First-principles data

r2SCAN predicts that the (001) surface of SrPtAl4 (space group Pmma) has an E_vac − EF of 2.90 eV.
r2SCAN+rVV10 gives NiW4Si8P16 (space group R3m) a bulk modulus of 83 GPa.
r2SCAN predicts that the zirconium ruthenium nitride Zr8Ru2N5 (space group P-3m1) has an average volume per atom of 14.5 Å^3/atom.
r2SCAN+rVV10 gives the sodium mercury telluride Na2HgTe (space group Fm-3m) an average volume per atom of 26.7 Å^3/atom.
r2SCAN predicts that the (1 1 1) facet of scandium carbide Sc2C (space group Fd-3m) has a specific surface energy of 1.72 J/m².
Experimentally, BaMgGe (P4/nmm) has a density of 4.56 g/cm³ (anti-PbFCl type, from cell volume, X-ray). r2SCAN gives BaMgGe (space group P4/nmm) a ρ_calc of 4.51 g/cm³, an energy above the convex hull of competing phases of -102 meV per atom, a cohesive energy of the solid of 3.19 eV atom⁻¹ and a D(EF) of 0.08 per eV per atom.
r2SCAN predicts that the strontium zirconium nitride Sr3Zr4N7 (space group P2_1/m) has a bulk modulus of 150 GPa.
r2SCAN gives the (1 1 1) facet of Ho3Pt2 intermetallic (space group P4/mbm) a specific surface energy of 1.24 J/m².
r2SCAN gives Nb2W3Ir (space group P4/mmm) a net magnetization of 0.00 μ_B/atom.
r2SCAN+rVV10 predicts that SnGeTe2 (space group Pmc21) has a ρ_calc of 6.13 g/cm³, an energy above the convex hull of competing phases of 44 meV per atom and a cohesive energy of the solid of 3.27 eV atom⁻¹.
r2SCAN predicts that HfAl2 intermetallic (space group Fd-3m) has a ΔEf of -0.51 eV atom⁻¹.
r2SCAN+U predicts that the magnesium nickel oxide Mg3NiO4 (space group Cmcm) has a calculated smallest direct gap of 3.40 eV.
r2SCAN+rVV10 predicts that the yttrium bismuth scandium oxide YBi2ScO8 (space group P2/c) has an average volume per atom of 12.7 Å^3/atom.
r2SCAN gives interstitial H in CrTi4N5 (space group C2/m) a single-atom hydrogen binding energy in the host of -2.32 eV, an effective volume of one added hydrogen atom of 4.2 Å³ and a M_tot(host cell + one H atom) − M_tot(host cell) of 0.00 μ_B.
PBE0 predicts that a neutral O vacancy in YVO4 (space group I41/amd) (O-rich) has an energy of formation of 5.15 eV.
r2SCAN predicts that the (10-14) surface of RaAcS2 (space group R-3m) has an E_vac − EF of 1.46 eV.
r2SCAN gives the (0 1 0) facet of Ca8Ga12O27 (space group Amm2) (remark: perhaps lowered by a distortion) a specific surface energy of 1.21 J/m².
r2SCAN+rVV10 predicts that RbAgO4H4 (space group C2/m) has a ΔEf of -0.99 eV atom⁻¹.
HSE06 predicts that NaCu2Ta4O12 (space group Immm) has a maximum local magnetic moment of 0.75 μ_B and a saturation magnetisation μ_0M_s of 0.05 T.
r2SCAN+rVV10 predicts that Sr10V6O25 (space group P-6) has a ρ_calc of 4.08 g/cm³, an energy above the convex hull of competing phases of 26 meV per atom and a cohesive energy of the solid of 6.06 eV atom⁻¹.
r2SCAN+U gives a neutral O vacancy in LiCrSiO4 (space group P4122) (O-rich) an energy of formation of 6.08 eV.
r2SCAN predicts that the mercury hafnium zirconium nitride HgHf2Zr2N3 (space group P6_3/mmc) has a shear modulus μ of 93 GPa and a tensile modulus of 240 GPa.
In the lab, AgBF4 (Pnma) shows a volume of 12.09 Å³/atom (diffraction). r2SCAN gives AgBF4 (space group I-4) an average volume per atom of 12.0 Å^3/atom.
r2SCAN+rVV10 gives WB2S4 (space group P3m1) a shear modulus μ of 45 GPa and a tensile modulus of 107 GPa.